Computed values

carobbiite (potassium fluoride) (+0.5% uniaxial deformation along [111]) was studied in DFT-PBEsol (remark: without LO-TO splitting), where its top optical phonon equals 183 cm⁻¹. As measured, unstrained KF (Fm-3m) has a highest zone-centre phonon of 185.8 cm⁻¹.
Within DFT-PBE, Cr2K3O8Rb (space group P-3m1) (remark: doubtful) is found to have a volume of 19.9 Å³ per atom.
Within DFT-PBEsol, NbSi4Ti (space group I4/mmm) (at the lattice parameters of ScNbSi4) is found to have a mean distance to the nearest neighbour of 2.588 Å and a mean distance from the Ti site to its 8 nearest neighbours of 2.677 Å.
Within MACE-MPA-0 (machine-learned potential), SnSi3O8 (space group P2/m) (+1.6% biaxial strain in the (001) plane) is found to have a volume of 9.3 Å³ per atom.
Within DFT-PBE, TiNb2N3 (space group P-3m1) is found to have an energy of formation of -1.24 eV per atom.
Bi2FeO6Ru (space group C2/m) was studied in DFT-PBEsol, where its energy of formation equals -1.03 eV per atom.
Within DFT (LDA), Au4O3S3 (space group C2) ((001) biaxial strain, ε_∥ = +3%, ε_⊥ = 0) is found to have an energy relative to the unstrained cell of 14.02 meV/atom and a mean in-plane stress, positive in tension of 4.580 GPa.
Within PBE+U, La2Mn2O7 (space group Cmc21) is found to have a volume of 12.3 Å³ per atom.